Formula	Space group	System	Theory	Remark	Result	measured
Si9Ge3N16	P1	(100) biaxial strain, ε∥ = -1.5%, ε⊥ = 0	optB86b-vdW	-	calculated direct band gap 4.176 eV	-
NbKO3	Amm2	Pm before optimization	BLYP	doubtful: it includes the strain energy of another functional's geometry	total energy with respect to the P4mm structure -2.11 meV/atom	-
B4 ZnO	-	-	rigid-ion Morse (force field)	-	volume per atom 11.6 Å³ per atom	volume 11.90 Å³/atom (293 K, diffraction)
Sn7Ge	P-43m	+1.5% equibiaxial strain in (110)	LDA	-	N(E) within ~0.2 eV of EF 0.087 states/eV per atom; energy relative to the unstrained structure 3.907 meV/atom; mean in-plane stress (negative in compression) 1.304 GPa	-
cubic perovskite MnKF3	Pm-3m	-	PET-OMat-S (machine-learned potential)	-	Voigt–Reuss–Hill shear modulus 28.25 GPa; VRH-averaged elastic modulus E 73.35 GPa; ν_VRH 0.298; longitudinal wave speed cL in a polycrystal 5.507 km s⁻¹; vt (polycrystal) 2.954 km s⁻¹; θD from elastic constants 394.0 K	shear modulus 32.5 GPa (VRH average of elastic constants of Aleksandrov et al.), Poisson's ratio 0.294 (cubic perovskite, 298 K, Hill average of single-crystal elastic constants, ultrasonic pulse), longitudinal speed of sound 5.581 km/s (perovskite, single crystal, 298 K, Hill average of single-crystal constants, ultrasonic pulse), transverse speed of sound 3.014 km/s (perovskite, single crystal, 298 K, Hill average of single-crystal constants, ultrasonic pulse), Debye temperature 408.7 K (cubic perovskite, 298 K, from elastic constants, from room-temperature elastic constants, Hill average, ultrasonic pulse)
ZnHgS2	P2	+1.2% axial strain in the [001] direction	PET-OMAD-S (machine-learned potential)	-	volume per atom 19.8 Å³ per atom	-
LuCoMnO4	R3m	-	PBE	-	volume per atom 12.2 Å³ per atom	-
α-GeTe	-	-	GW (G₀W₀@PBE)	-	calculated direct band gap 0.466 eV	-
Al3P2As	P3m1	-	GW (G₀W₀@PBE)	-	calculated energy gap 1.98 eV	-
WMoS4	Cm	-2.4% biaxial strain in the (100) plane	r2SCAN+D3(BJ)	-	maximum first-shell bond length around molybdenum 2.391 Å; relative change in the (100) interplanar spacing 1.280 %	-
Al4P2AsSb	Cm	-	PBE	-	formation energy -0.43 eV/atom	-
TaNb	Pm-3m	-	AM05	-	N(E) within ~0.2 eV of EF 1.401 states/eV per atom; average Fermi velocity 5.720 10⁵ m/s	-
SnSSe	Cc	+1.6% axial strain in the [010] direction	r2SCAN	doubtful	direction-averaged hole mass mh (harmonic mean) 0.633 mₑ	-
ScYN2	P4/mmm	-1% axial strain in the [110] direction	HSE06	doubtful: the step to a band edge, which was taken from another method's bands, may not hold here	calculated direct band gap 0.931 eV	-
PdCo	C2/m	+1% equibiaxial strain in (100)	PET-OMat-S (machine-learned potential)	-	energy relative to the unstrained structure 2.361 meV/atom; mean in-plane stress (negative in compression) 2.670 GPa	-
In4PAs2Sb	Amm2	+4.5% shear strain between [001] and [100]	PBEsol	-	nearest-neighbor distance averaged over all atoms 2.613 Å; shortest As–X distance (X in the first shell) 2.612 Å; maximum first-shell bond length around arsenic 2.691 Å	-
MnBiO3	R3m	-3% equibiaxial strain in (11-20)	PBE	doubtful	energy relative to the unstrained structure 14.18 meV/atom	-
MnCs2Te2	Ibam	-4.5% axial strain in the [010] direction	MACE-MPA-0 (machine-learned potential)	-	volume per atom 43.7 Å³ per atom	unstrained MnCs2Te2 (Ibam): volume 43.20 Å³/atom (diffraction)
K4CdAs2	R-3m	-	r2SCAN	without LO-TO splitting	highest Γ-point phonon frequency 258 cm⁻¹	-
NiFeSi2	Pmn2_1	(001) biaxial strain, ε∥ = -4.5%, ε⊥ = 0	PBEsol	doubtful: the gap is so narrow that the bands may be crossed or inverted	calculated energy gap 0.08 eV	-
TaBiF8	Cmmm	at 1.5 gigapascals	PBE+D3(BJ)	-	volume per atom 13.4 Å³ per atom	-
layered TiLiO2	-	-	rev-vdW-DF2	-	N(E) within ~0.2 eV of EF 0.428 states/eV per atom; average Fermi velocity 3.597 10⁵ m/s	-
ZrSi2N4	Pm	-	GFN1-xTB (tight binding)	-	volume per atom 12.6 Å³ per atom	-
Ni2AsSb	P-6m2	-	PBEsol+SOC	-	N(E) within ~0.2 eV of EF 0.528 states/eV per atom; average Fermi velocity 5.661 10⁵ m/s	-
ZrHfSiGe	Pm	+2% equibiaxial strain in (001)	PET-MAD-S 1.6 (machine-learned potential)	-	energy relative to the unstrained structure 9.314 meV/atom; mean in-plane stress (negative in compression) 4.101 GPa	-
PdSe	P4_2/mmc	-	PET-OMat-S (machine-learned potential)	-	K0 74 GPa	-
BaSrTi2O6	Cm	+2% biaxial strain in the (001) plane	rigid-ion Morse (force field)	doubtful	volume per atom 12.7 Å³ per atom	-
zincblende BP	-	-	PBEsol	-	formation energy -0.44 eV/atom	formation enthalpy -115.5 kJ/mol (cubic, 298 K)
tetradymite-type Bi2Se2Te	-	-	rev-vdW-DF2	-	volume per atom 30.8 Å³ per atom	volume 29.43 Å³/atom (diffraction)
ZnCdMgS3	P3m1	+1.2% equibiaxial strain in (0001)	r2SCAN+D3(BJ)	-	CBM effective mass 0.21 mₑ	-
Sn3HfSe8	I-42m	-	SCAN	-	N(E) within ~0.4 eV of EF 0.191 states/eV per atom	-
Sn2AsBr	Amm2	at 2 GPa	rVV10	doubtful	N(E) within ~0.2 eV of EF 0.151 states/eV per atom	-